DFT results

crystal & symmetry & system & method & remark & result & experiment \\
\hline
Ga$_{2}$AlAs$_{3}$ & Imm2 & $\mathrm{Te_{As}}$ (next to 1 Al and 3 Ga), 1-in-15 doping, with +0.75% equibiaxial strain parallel to (001) & r²SCAN & - & calculated largest E$_{g}$ near the Fermi energy 1.378 eV; calculated HOMO-LUMO energy gap ΔE$_{HL}$ 0.000 eV & - \\
InGaP2 & R3m & under -1% of biaxial strain in the (0001) plane ({111} on the underlying cubic axes) & PBE+D3 & - & calculated largest E$_{g}$ near the Fermi energy 0.668 eV; calculated HOMO-LUMO energy gap ΔE$_{HL}$ 0.668 eV & InGaP2 (phase not stated): band gap 1.83 eV (p-type layer in tandem cell) \\
Ga$_{2}$AlInO$_{6}$ & R3 & - & HSE06@PBE & - & calculated largest E$_{g}$ near the Fermi energy 3.947 eV; calculated HOMO-LUMO energy gap ΔE$_{HL}$ 3.947 eV & - \\
W$_{3}$MoS$_{8}$ & Pmm2 & $\mathrm{P_{S}}$ (site 2 of 4), P doping level: 6.25% & GFN1-xTB (tight binding) & doubtful: it relaxed to a cell whose proportions differ from the given one's by over 8% & calculated largest E$_{g}$ near the Fermi energy 1.085 eV; calculated HOMO-LUMO energy gap ΔE$_{HL}$ 0.000 eV & Mo0.25W0.75S2 (alloy, P63/mmc): optical gap 1.9 eV (1 layer, reflectance contrast at room temperature) \\
Zr$_{3}$Ge$_{3}$N$_{8}$ & R3 & - & HSE06@PBE & - & calculated largest E$_{g}$ near the Fermi energy 3.413 eV; calculated HOMO-LUMO energy gap ΔE$_{HL}$ 3.413 eV & - \\
Al$_{3}$NO$_{3}$ & R$\bar{3}$m & $\mathrm{C_{N}}$, 1-in-4 replacement & PBE+D3(BJ) & - & calculated largest E$_{g}$ near the Fermi energy 2.340 eV; calculated HOMO-LUMO energy gap ΔE$_{HL}$ 0.000 eV & - \\
Sn3SiGe2C6 & Cm & - & rSCAN & - & calculated largest E$_{g}$ near the Fermi energy 1.431 eV; calculated HOMO-LUMO energy gap ΔE$_{HL}$ 1.431 eV & - \\
Hf$_{3}$Ti$_{3}$N$_{4}$O$_{6}$ & Cm & - & r²SCANh & - & calculated largest E$_{g}$ near the Fermi energy 3.046 eV; calculated HOMO-LUMO energy gap ΔE$_{HL}$ 3.046 eV & - \\
K2NaCl3 & P-3m1 & Se substituting for Cl (next to 6 K), under +1.5% of biaxial strain in the (0001) plane ({111} on the underlying cubic axes), 16.7% Se & BLYP & - & calculated largest E$_{g}$ near the Fermi energy 2.766 eV; calculated HOMO-LUMO energy gap ΔE$_{HL}$ 0.000 eV & - \\
SiO2 & C2 & neutral O vacancy (site 3 of 5), 24-atom cell & PBE0@PBE & - & calculated largest E$_{g}$ near the Fermi energy 7.065 eV; calculated HOMO-LUMO energy gap ΔE$_{HL}$ 7.065 eV & undoped SiO2 (amorphous, fused silica): band gap 9.0 eV (298 K) \\
InAlO$_{3}$ & R3c & - & HSE06@PBE & - & calculated largest E$_{g}$ near the Fermi energy 4.230 eV; calculated HOMO-LUMO energy gap ΔE$_{HL}$ 4.230 eV & - \\
Mg$_{2}$PCl & R3m & $\mathrm{S_{Cl}}$, biaxially strained by +1.2% in the ordered crystal's own (0001) plane, 1 out of 7 & GGA-PBEsol & - & calculated largest E$_{g}$ near the Fermi energy 0.538 eV; calculated HOMO-LUMO energy gap ΔE$_{HL}$ 0.000 eV & - \\
InAl$_{5}$N$_{6}$ & P3m1 & - & PW91 & - & calculated largest E$_{g}$ near the Fermi energy 1.558 eV; calculated HOMO-LUMO energy gap ΔE$_{HL}$ 1.558 eV & - \\
GaAlO$_{3}$ & Cm & $\mathrm{Al_{Ga}}^{0}$ (4-fold site), cell size N$_{atoms}$ = 30 & LDA & - & calculated largest E$_{g}$ near the Fermi energy 3.052 eV; calculated HOMO-LUMO energy gap ΔE$_{HL}$ 3.052 eV & GaAlO3 (alloy, R-3c): band gap 6.45 eV (film, XPS energy-loss onset) \\
LiPF$_{6}$ & R$\bar{3}$ & $\mathrm{Nb_{P}}$, 1-in-4 replacement & HSE06@PBE & - & calculated largest E$_{g}$ near the Fermi energy 7.650 eV; calculated HOMO-LUMO energy gap ΔE$_{HL}$ 7.650 eV & - \\
BaSr$_{3}$F$_{8}$ & C2/m & - & GGA-PBEsol & - & calculated largest E$_{g}$ near the Fermi energy 6.734 eV; calculated HOMO-LUMO energy gap ΔE$_{HL}$ 6.734 eV & - \\
Cs$_{2}$SnI$_{6}$ double perovskite & - & - & GGA-PBE & - & calculated largest E$_{g}$ near the Fermi energy 2.263 eV; calculated HOMO-LUMO energy gap ΔE$_{HL}$ 0.267 eV & - \\
Ga$_{3}$Al$_{2}$As$_{5}$ & R3m & $\mathrm{Sb_{As}}$ (site 1 of 5), 1-in-20 replacement & PBE0@PBE & - & calculated largest E$_{g}$ near the Fermi energy 2.161 eV; calculated HOMO-LUMO energy gap ΔE$_{HL}$ 2.161 eV & Al0.40Ga0.60As (alloy, F-43m): band gap 1.92 eV (film, 296 K, band-edge photoluminescence peak energy, composition by AES) \\
SrTiO$_{3}$ & Imma & $\mathrm{F_{O}}$ (6-fold site), F doping level: 16.7% & optB86b-vdW & - & calculated largest E$_{g}$ near the Fermi energy 2.306 eV; calculated HOMO-LUMO energy gap ΔE$_{HL}$ 0.000 eV & SrTiO3 (perovskite): band gap 3.2 eV (n-type anode, band-gap light photon energy) \\
Ag$_{3}$ClBr$_{2}$ & P$\bar{3}$m1 & - & HSEsol & - & calculated largest E$_{g}$ near the Fermi energy 1.937 eV; calculated HOMO-LUMO energy gap ΔE$_{HL}$ 1.937 eV & - \\
layered α-LiAlO$_{2}$ & - & $\mathrm{Pb_{Al}}$, -0.75% biaxial strain in the (0001) plane (cubic {111}), 1 in 7 substituted & HSE06@PBE & doubtful & calculated largest E$_{g}$ near the Fermi energy 3.256 eV & - \\
Sb4SeTe5 & P-1 & - & LAK & - & calculated largest E$_{g}$ near the Fermi energy 0.385 eV; calculated HOMO-LUMO energy gap ΔE$_{HL}$ 0.385 eV & - \\
ilmenite-type MnTiO$_{3}$ & - & $\mathrm{Sb_{Ti}}$, 1-in-8 replacement & LDA & - & calculated largest E$_{g}$ near the Fermi energy 0.494 eV; calculated HOMO-LUMO energy gap ΔE$_{HL}$ 0.171 eV & - \\
SnBiSbTe$_{4}$ & R3m & - & PBE0 & - & calculated largest E$_{g}$ near the Fermi energy 1.039 eV; calculated HOMO-LUMO energy gap ΔE$_{HL}$ 1.039 eV & - \\